First-principles data

1T-NbSe<sub>2</sub>, under an applied pressure of 8 GPa by DFT (LDA) (remark: without LO-TO splitting) => highest Γ-point phonon frequency 330 cm-1
NbMoSi<sub>4</sub>C<sub>6</sub> [Pmm2, orthorhombic] by MACE-MPA-0 (machine-learned potential) => lowest q = 0 optical phonon frequency ν<sub>opt</sub> (minus sign if imaginary) 58.94 cm-1
ScTl2InCl6 [R3], -1.5% uniaxial strain along [1-100] by DFT-PBEsol => ΔE vs. the undeformed cell 0.181 meV/atom, uniaxial stress (+ tensile, − compressive) -0.122 GPa
Ag<sub>2</sub>Al<sub>2</sub>STe<sub>3</sub> [C2, monoclinic] by hybrid DFT (HSE06) => formation enthalpy -0.6 eV atom⁻¹
Pd<sub>4</sub>SO<sub>3</sub> [I-42m, tetragonal] by DFT (r2SCAN) => density of states within about 0.4 eV of the Fermi energy 0.227 states/eV per atom, shear modulus (VRH average) 30.34 GPa, VRH-averaged elastic modulus E 85.48 GPa, largest normal-mode wavenumber at the simulation cell's Brillouin-zone center 557.6 cm-1, ΔH<sub>mix</sub> relative to PdO (P42/mmc) and PdS (P42/mmc) 39.81 meV/atom, ν<sub>VRH</sub> 0.409
YNiGa2 [R-3m] by HSE12 => atomic volume 18 Å3/atom; vs measured: YNiGa2 (Cmcm): volume 17.18 Å³/atom (diffraction)
Sr<sub>2</sub>HgO<sub>2</sub>Cl<sub>2</sub> [C2/m, monoclinic] by DFT-PBEsol (remark: without LO-TO splitting) => highest Γ-point phonon frequency 603 cm-1
Bi2STeI2 [P3m1] by DFT (LDA) (remark: without LO-TO splitting) => highest Γ-point phonon frequency 228 cm-1
Cs2NaTaSe4 [I-42m] by vdW-DF3-opt1 (remark: without LO-TO splitting) => highest Γ-point phonon frequency 269 cm-1
chalcopyrite AgInTe<sub>2</sub> by GW (G0W0@HSE06) => calculated E<sub>g</sub>^dir 1.092 eV; vs measured: smallest direct gap 1.12 eV (300 K, absorption)
CsKTeBr4I2 [I-4m2] by LAK => atomic volume 40 Å3/atom
MgTaZn [P4/nmm, tetragonal] by SOGGA11 => calculated electronic band gap 0.0 eV
MgZrNi<sub>2</sub> [P4/mmm, tetragonal] by DFT (r2SCAN) => formation enthalpy -0.3 eV atom⁻¹
RbSnInBr2Cl4 [C2] by DFT (r2SCAN) (remark: doubtful: the cell and its end members may not have kept one structure) => ΔH<sub>mix</sub> relative to RbSnInCl<sub>6</sub> (P312) and RbSnInBr<sub>6</sub> (P312) -2.824 meV/atom
Ba4Po3S [Pm-3m] by r2SCAN+D3(BJ)-ATM => hole conductivity effective mass (directional harmonic mean) 0.364 mₑ
Ge3Si7 [I-4m2] by MACE-MPA-0 (machine-learned potential) => formation enthalpy 0.0 eV atom⁻¹
Sc2NbAlC [P4/mmm], on the lattice of Sc2ZrAlC by DFT-PBEsol => density of states within about 0.2 eV of the Fermi energy 0.566 states/eV per atom, ħω_p (directional average) 3.655 eV, intraband plasma energy for polarisation parallel to the basal plane 3.273 eV, intraband plasma frequency ω<sub>p</sub> (E ∥ c) 4.319 eV, direction-averaged ρλ 15.38 10⁻¹⁶ Ω m², ρ<sub>0λ</sub> within the basal plane 18.08 10⁻¹⁶ Ω m²
SrCuIn3 [I4mm] by DFT (r2SCAN) => atomic volume 25 Å3/atom
GeSi<sub>2</sub>C<sub>3</sub> [P3m1, trigonal] by DFT-PBEsol => atomic volume 11 Å3/atom
Cu<sub>2</sub>CdSnSSe<sub>3</sub> [Cm, monoclinic], +1% strain applied along the [010] axis by DFT (LDA) => ΔE vs. the undeformed cell 0.465 meV/atom, uniaxial stress (+ tensile, − compressive) 0.739 GPa
FeCo4Mn [P6/mmm] by PBEsol+DMFT => largest screened d-shell local moment in the paramagnetic phase 1.655 μB, max. d-shell μ<sub>inst</sub> 2.652 μB, quasiparticle mass enhancement 2.126
Pd3In [Pm-3m], -1.6% uniaxial strain along [110] by SevenNet-0 (machine-learned potential) => lowest q = 0 optical phonon frequency ν<sub>opt</sub> (minus sign if imaginary) 101.7 cm-1
HfGeSe<sub>4</sub> [I4<sub>1</sub>/a, tetragonal], +1.2% strain applied along the [100] axis by SevenNet-0 (machine-learned potential) => atomic volume 23 Å3/atom
LiSrP [R-3m, rhombohedral] by DFT-PBEsol => formation enthalpy -0.9 eV atom⁻¹